{"compound": "MgPd4Pt4", "space_group": "I4/mmm", "method": "EAM (force field)", "elastic constant C44 [GPa]": 74.98, "Poisson's ratio (Hill average)": 0.390, "longitudinal speed of sound in a polycrystal [km/s]": 4.436, "transverse speed of sound in a polycrystal [km/s]": 1.881, "elastic Debye temperature [K]": 256.4}
{"compound": "In₇Bi₂", "space_group": "P3̄1m, #162", "method": "AM05", "remark": "doubtful", "density of states within about 0.2 eV of the Fermi level [states/eV per atom]": 0.496}
{"compound": "NiCo3Ge3Si", "space_group": "R3", "method": "HSE12s", "calculated band gap [eV]": 0.00}
{"compound": "titanium diselenide (TiSe₂)", "space_group": "R3̄m, #166", "method": "HSE06+D3(BJ)", "calculated band gap [eV]": 0.00, "expt.": "TiSe2 (1T, normal state (1x1x1), P-3m1): band gap 0.08 eV (300 K, ARPES)"}
{"compound": "Au₅NiAs", "space_group": "P4/mmm, #123", "method": "GGA-PBEsol", "density of states within about 0.2 eV of the Fermi level [states/eV per atom]": 0.578, "elastic constant C11 [GPa]": 166.7, "elastic constant C12 [GPa]": 129.2, "elastic constant C13 [GPa]": 126.3, "elastic constant C33 [GPa]": 157.5, "elastic constant C44 [GPa]": 31.82}
{"compound": "Pb₅Ge₃O₈", "space_group": "I4mm, #107", "method": "GGA-PBEsol", "mean electron effective mass [m_e]": 0.30}
{"compound": "CoPd₂Ni₉", "space_group": "P4/mmm, #123", "method": "r²SCAN", "density of states within about 0.4 eV of the Fermi level [states/eV per atom]": 1.128, "spin polarisation near the Fermi level [%]": -75.00, "largest spin moment on one atom [μB]": 2.064}
{"compound": "Nb₆Ti₇", "space_group": "R3̄m, #166", "system": "in the Nb₆Mn₇ lattice", "method": "GGA-PBEsol", "mean distance to the nearest neighbour [Å]": 2.490, "mean distance from the Ti site to its first shell of neighbours [Å]": 2.623}
{"compound": "Cd₅PbS₃Se₃", "space_group": "P3m1, #156", "method": "GGA-PBEsol", "formation energy [eV/atom]": -0.52}
{"compound": "ZnAl₂SnN₄", "space_group": "Pm, #6", "system": "ordering with Pm symmetry, 46% of pairs unlike", "method": "r²SCAN", "volume [Å³/atom]": 11.9}
{"compound": "HfPt₂", "space_group": "I4/mmm, #139", "method": "SevenNet-0 (machine-learned potential)", "formation energy [eV/atom]": -1.12}
{"compound": "SbVO₄", "space_group": "I4₁/a, #88", "method": "GGA-PBEsol", "median energy of the optical transitions [eV]": 3.851, "hole mass (harmonic mean over directions) [m_e]": 0.828}